According to PBE, LiZnBiS4 (space group I-4, #82) (at 0.5 GPa) has a hole conductivity effective mass (directional harmonic mean) of 0.445 m0. According to MACE-MPA-0 (machine-learned potential), IrPd2NiGe2 (space group P-4m2, #115) (uniaxially strained by +2.4% along [100]) has a volume per atom of 15.0 Å3/atom. According to SevenNet-l3i5 (machine-learned potential), Pb3ZrTi2O9 (space group P4mm, #99) has a volume per atom of 14.5 Å3/atom. According to PBEsol, HfTi3Si4 (space group Pmc21) has a formation energy per atom of -0.85 eV/atom. According to PBE, ScInO3 (space group R3c, #161) ((0001)-plane biaxial strain: -2.4%) has a theoretical minimum direct band gap of 3.051 eV. According to HSE06, CsTlBr3 (space group Fm-3m, #225) has a theoretical E_gap of 0.95 eV. In the lab, unstrained NiCO3 (R-3c) shows a volume of 9.05 Å³/atom (diffraction). At the r2SCAN level, nickelous carbonate (NiCO3) (space group R-3c, #167) (uniaxially strained by +1% along [11-20]) shows a volume per atom of 9.0 Å3/atom. According to PBE, Li3ZnSn (space group R3m, #160) (+3.6% [0001] uniaxial strain, lateral dimensions fixed) has a DOS near EF (about ±0.2 eV) of 0.217 states/eV per atom, a strain energy per atom of 5.181 meV per atom and a uniaxial stress (tension positive) of 2.571 GPa. At the GFN1-xTB (tight binding) level, a sheet of WS2 (+1% biaxial strain in its plane) shows a theoretical E_gap of 1.94 eV. According to Stillinger-Weber (force field), ordered CdS0.5Se0.5 (space group P1, #1) has a volume per atom of 26.2 Å3/atom. Measurements on Sc2Si2O7 (C2/m) find a volume of 11.47 Å³/atom (diffraction). At the rigid-ion Morse (force field) level, thortveitite-type scandium pyrosilicate shows a volume per atom of 11.7 Å3/atom. According to PBEsol, ordered Li0.75Na0.25 (space group Fm-3m, #225) has a volume per atom of 24.2 Å3/atom. According to PBE0, HAlO2 (space group Pmn2_1, #31) has a theoretical minimum direct band gap of 8.564 eV. At the HSE06 level, ordered Hf0.75Ti0.25O2 (space group Cmmm, #65) shows a theoretical E_gap of 3.22 eV. According to PBE, Mg2Zn4SSe5 (space group P3m1, #156) has a hole conductivity effective mass (directional harmonic mean) of 0.396 m0, a GH of 21.88 GPa, an E_Hill of 57.72 GPa, an elastic tensor component C11 of 84.23 GPa and an elastic tensor component C12 of 39.88 GPa. At the LDA level, Mg4SSeTe2 (space group Aem2, #39) shows a volume per atom of 28.2 Å3/atom. At the PBE+D3(BJ) level, GeCrTe3 (space group R-3, #148) ((0001)-plane biaxial strain: +2%) shows a lattice strain Δd/d0 of the (0001) planes of -2.523 %. At the LDA level, Ge2SiN4 (space group Imma, #74) shows a conduction-band effective mass of 0.38 m0. Experiment gives unstrained C (diamond, Fd-3m) a highest zone-centre phonon of 1332 cm⁻¹ (single crystal, T2g, Raman). According to PBE, lonsdaleite (carbon) (space group P6_3/mmc, #194) ((0001)-plane biaxial strain: +1%) (remark: without LO-TO splitting) has an ω_max(Γ) of 1263 cm-1. According to r2SCAN, Cu6SbAsSe8 (space group Amm2) (-0.75% biaxial strain in the (001) plane) has a DOS near EF (about ±0.4 eV) of 0.331 states/eV per atom, a strain energy per atom of 0.620 meV per atom and a ⟨σ∥⟩ (tension positive) of -0.556 GPa. According to PBE0@PBE, thallium antimony ditelluride (TlSbTe2) (space group R-3m, #166) has a theoretical E_gap of 0.81 eV. Experiment gives unstrained SiO2 (quartz, P3121) a band gap of 9.0 eV (approximate). According to HSEsol, low cristobalite (silicon(IV) oxide) ((001)-plane biaxial strain: +2.4%) has a theoretical E_gap of 7.25 eV. According to r2SCAN, Cd4Zn2SSe5 (space group P3m1, #156) ((0001)-plane biaxial strain: -1.5%) has a lattice constant a of 4.122 angstrom, a unit-cell edge length c of 20.99 angstrom, a calculated density of 5.416 g/cm³, a ⟨dNN⟩ of 2.518 angstrom, a shortest Zn–neighbor distance in the first coordination shell of 2.444 angstrom and a longest Zn–neighbour distance in the first coordination sphere of 2.500 angstrom. According to PBE, ZrTaWC3 (space group P-3m1, #164) (uniaxially strained by -2.4% along [1-100]) has a theoretical E_gap of 0.00 eV. At the PBEsol level, Co3Ni3Sn4S4 (space group Cm, #8) ((001)-plane biaxial strain: +1.6%) shows a longest Ni–neighbour distance in the first coordination sphere of 2.188 angstrom and a lattice strain Δd/d0 of the (001) planes of -1.473 %. In the lab, Cs3MnF7 (P4/mbm) shows a volume of 19.84 Å³/atom (diffraction). At the PBE+U level, Cs3MnF7 (space group P4/mbm) shows a volume per atom of 21.1 Å3/atom. According to PBEsol, YScInN3 (space group P3m1) (-1.6% biaxial strain in the (11-20) plane) has a lattice constant a of 3.286 angstrom, a unit-cell edge length c of 7.807 angstrom, a calculated density of 6.530 g/cm³, a ⟨dNN⟩ of 2.266 angstrom, a shortest In–neighbor distance in the first coordination shell of 2.282 angstrom and a longest In–neighbour distance in the first coordination sphere of 2.350 angstrom. At the PET-OMat-S (machine-learned potential) level, a 2D sheet of MoTiSe3Te shows a formation energy per atom of -0.67 eV/atom. At the SCAN level, Ba2PbSn3O9 (space group P4/mmm, #123) (+3% [100] uniaxial strain, lateral dimensions fixed) shows a theoretical minimum direct band gap of 1.909 eV. At the LDA level, GaB3N2P2 (space group Imm2, #44) ((010)-plane biaxial strain: +0.8%) shows a volume per atom of 13.9 Å3/atom. According to r2SCAN, Mo3VS7Se (space group Cm, #8) (at 4 GPa) has a theoretical E_gap of 0.00 eV. At the PBEsol level, ordered Ge0.25Si0.75 (space group Cm, #8) (+1.5% [100] uniaxial strain, lateral dimensions fixed) shows a hole conductivity effective mass (directional harmonic mean) of 0.178 m0, a strain energy per atom of 2.496 meV per atom and a uniaxial stress (tension positive) of 2.541 GPa.